Simulation summary

triclinic ordered Si$_{2.25}$Ge$_{0.75}$N$_4$ (P1, no. 1) was studied in r2SCAN meta-GGA, where its maximum zone-centre vibrational frequency of the computational cell equals 1033 cm^-1 and its energy of mixing ΔE$_{mix}$ (reference states: Si$_3$N$_4$ and Ge$_3$N$_4$, both in space group P31c) equals 3.992 meV/atom.
Within HSE06 hybrid DFT, rhombohedral TiSi$_3$C$_4$ (R3m, no. 160) (under 8 GPa) is found to have a theoretical energy gap of 1.87 eV.
rhombohedral Y$_2$SbSe (R-3m, no. 166) (at the lattice parameters of Sc$_2$SbSe) was studied in r2SCAN meta-GGA, where its density of electronic states g(E) within roughly 0.2 eV on either side of the Fermi level equals 0.322 states/eV per atom and its average Fermi velocity equals 7.325 10⁵ m/s.
3R-NbS$_2$ (R3m, no. 160) ((0001) biaxial strain, ε = +0.5%) was studied in rVV10 (remark: without LO-TO splitting), where its highest-frequency Γ mode without LO–TO splitting equals 368 cm^-1. As measured, unstrained NbS2 (3-layer polytype, R3m) has a highest zone-centre phonon of 450 cm⁻¹ (Raman spectroscopy).
Within HSE06 hybrid DFT, trigonal Sr$_2$LaFeRu$_2$O$_9$ (P-3m1, no. 164) is found to have a cell volume per atom of 12.0 Å3/atom.
Within r2SCAN meta-GGA, MnP-type PtSi (shear strain of +6.75% between the [010] and [100] directions) is found to have a density of electronic states g(E) within roughly 0.2 eV on either side of the Fermi level of 0.236 states/eV per atom, an E$_{strained}$ − E$_{unstrained}$ of 11.38 meV/atom and a shear stress component of 3.442 GPa.
hexagonal TiBiS$_2$ (P-6m2, no. 187) (shear strain of +3.6% between the [11-20] and [0001] directions) was studied in WC, where its density of electronic states g(E) within roughly 0.2 eV on either side of the Fermi level equals 0.762 states/eV per atom, its spin polarization near the Fermi level equals -2.28 % and its maximum site-projected spin moment equals 0.127 μ_B.
cubic Ti$_2$CoPb (F-43m, no. 216) (at the lattice parameters of Ti$_2$CoAl) was studied in DFT (PBEsol), where its net spin moment equals 0.73 Bohr magnetons per atom.